According to r2SCAN, MnPd5S in P4/mmm has a largest site-resolved magnetic moment of 4.31 μ_B, a spontaneous magnetization of 0.00 T, an absolute DOS spin polarization at E_F of 0.00 % and an energy advantage of parallel spin alignment over the best alternative arrangement of -7 meV per magnetic atom.
At the r²SCAN+rVV10 level, rhombohedral LaCuO3 shows a largest site-resolved magnetic moment of 0.71 μ_B, a spontaneous magnetization of 0.00 T and an energy advantage of parallel spin alignment over the best alternative arrangement of -88 meV per magnetic atom.
According to PBEsol, Co4Be3B in P4/mmm (remark: the magnetic order is undecided) has a largest site-resolved magnetic moment of 0.32 μ_B, a spontaneous magnetization of 0.12 T, an absolute DOS spin polarization at E_F of 43 % and an energy advantage of parallel spin alignment over the best alternative arrangement of 1 meV per magnetic atom.
According to r2SCAN, Fe2Rh5Si in Pbam has a largest site-resolved magnetic moment of 3.41 μ_B, a spontaneous magnetization of 1.08 T, an absolute DOS spin polarization at E_F of 11 % and an energy advantage of parallel spin alignment over the best alternative arrangement of 71 meV per magnetic atom.
According to r²SCAN+U, Fe7O4(PO4)4 in P-1 has a largest site-resolved magnetic moment of 4.02 μ_B, a spontaneous magnetization of 0.13 T and an energy advantage of parallel spin alignment over the best alternative arrangement of -98 meV per magnetic atom.
According to r2SCAN, Gd2Mo4O15 in P-1 (remark: the magnetic order is undecided) has a largest site-resolved magnetic moment of 6.88 μ_B, a spontaneous magnetization of 0.00 T and an energy advantage of parallel spin alignment over the best alternative arrangement of 0.0 meV per magnetic atom.
According to r2SCAN, Ce2ThS3 in P-3m1 has a largest site-resolved magnetic moment of 0.97 μ_B, a spontaneous magnetization of 0.00 T, an absolute DOS spin polarization at E_F of 0.00 % and an energy advantage of parallel spin alignment over the best alternative arrangement of -8 meV per magnetic atom.
According to r2SCAN, Y6IrO12 in R-3 (remark: the magnetic order is undecided) has a largest site-resolved magnetic moment of 1.24 μ_B, a spontaneous magnetization of 0.14 T and an energy advantage of parallel spin alignment over the best alternative arrangement of -2 meV per magnetic atom.
At the r2SCAN level, Fe13Ir3 in P4/mmm shows a largest site-resolved magnetic moment of 2.99 μ_B, a spontaneous magnetization of 2.27 T, an absolute DOS spin polarization at E_F of 19 % and an energy advantage of parallel spin alignment over the best alternative arrangement of 111 meV per magnetic atom.
According to r2SCAN, Cd3Ru2O9 in P-1 has a largest site-resolved magnetic moment of 0.79 μ_B, a spontaneous magnetization of 0.00 T and an energy advantage of parallel spin alignment over the best alternative arrangement of -53 meV per magnetic atom.
At the r2SCAN level, ZrFe6Ge6 in P6/mmm shows a largest site-resolved magnetic moment of 2.54 μ_B, a spontaneous magnetization of 0.00 T, an absolute DOS spin polarization at E_F of 0.00 % and an energy advantage of parallel spin alignment over the best alternative arrangement of -33 meV per magnetic atom. In the lab, it shows an ordered moment of 1.96 μB (for Fe, 2 K, powder neutron diffraction).
At the r2SCAN level, PuIn in P4/mmm shows a largest site-resolved magnetic moment of 5.40 μ_B, a spontaneous magnetization of 0.00 T, an absolute DOS spin polarization at E_F of 0.00 % and an energy advantage of parallel spin alignment over the best alternative arrangement of -28 meV per magnetic atom.